{"formula": "2H-Ag", "case": "(10-10) plane strained biaxially by -1.2%", "xc": "SCC-DFTB (tight binding)", "average volume per atom [Å^3/atom]": 19.2, "measured": "unstrained Ag (P63/mmc): volume 17.81 Å³/atom (diffraction)"}
{"formula": "MgCd2Zn2Te5", "sg": "C2/m", "xc": "TPSS", "density of states within about 0.2 eV of the Fermi energy [states/eV per atom]": 0.359}
{"formula": "CuAu-ordered Ga2SbAs", "sg": "P-4m2", "case": "+2.25% biaxial strain in the (100) plane", "xc": "DFT-PBE", "remark": "doubtful: it includes the strain energy of another functional's geometry", "elastic strain energy [meV per atom]": -3.070}
{"formula": "WAg", "sg": "No. 221", "xc": "EAM (force field)", "remark": "without LO-TO splitting", "maximum zone-center phonon frequency (no LO-TO splitting) [cm⁻¹]": 193}
{"formula": "MoReSe4", "sg": "No. 187", "xc": "PBE+D3(BJ)", "density of states within about 0.2 eV of the Fermi energy [states/eV per atom]": 0.566}
{"formula": "SrPbTi2O6", "sg": "No. 123", "xc": "DFT (LDA)", "calculated E_gap [eV]": 1.85, "measured": "Pb0.5Sr0.5TiO3 (alloy): optical gap 3.55 eV (film)"}
{"formula": "SnWO5", "sg": "I4mm", "xc": "DFT-PBEsol", "remark": "doubtful", "CBM effective mass [m_0]": 1.08}
{"formula": "FeTe", "sg": "P63/mmc", "xc": "RPBE", "remark": "not the ground state", "average volume per atom [Å^3/atom]": 21.3, "measured": "volume 17.67 Å³/atom (diffraction)"}
{"formula": "PbHgSSe", "sg": "No. 156", "xc": "PET-MAD-S 1.6 (machine-learned potential)", "remark": "without LO-TO splitting", "maximum zone-center phonon frequency (no LO-TO splitting) [cm⁻¹]": 248}
{"formula": "HfZrGe2O8", "sg": "No. 119", "xc": "DFT (LDA)", "hole effective mass m_h* harmonically averaged over directions [m_0]": 2.250}
{"formula": "YSc2In2N5", "sg": "No. 166", "xc": "MACE-MPA-0 (machine-learned potential)", "average volume per atom [Å^3/atom]": 12.7}
{"formula": "VW2Ge3Si3", "sg": "Cm", "case": "-4.5% biaxial strain in the (001) plane", "xc": "DFT-PBEsol", "density of states within about 0.2 eV of the Fermi energy [states/eV per atom]": 0.297, "elastic strain energy [meV per atom]": 93.06, "average in-plane normal stress (+ tensile, − compressive) [GPa]": -26.14}
{"formula": "HfTiN2", "sg": "P-6m2", "xc": "DFT-PBEsol", "density of states within about 0.2 eV of the Fermi energy [states/eV per atom]": 0.273}
{"formula": "CsTiCl3", "sg": "P63/mmc", "case": "-0.5% biaxial strain in the (0001) plane", "xc": "DFT-PBE", "perpendicular strain ε_⊥ along the (0001) normal [%]": 0.191}
{"formula": "Sn2PtS3Se3", "sg": "No. 8", "case": "(001) plane strained biaxially by +2.4%", "xc": "rVV10", "average volume per atom [Å^3/atom]": 23.9}
{"formula": "BiFeTa2O8", "sg": "Cm", "case": "+2% uniaxial strain along [010]", "xc": "PBE+U", "total magnetic moment per atom [μB per atom]": 0.42}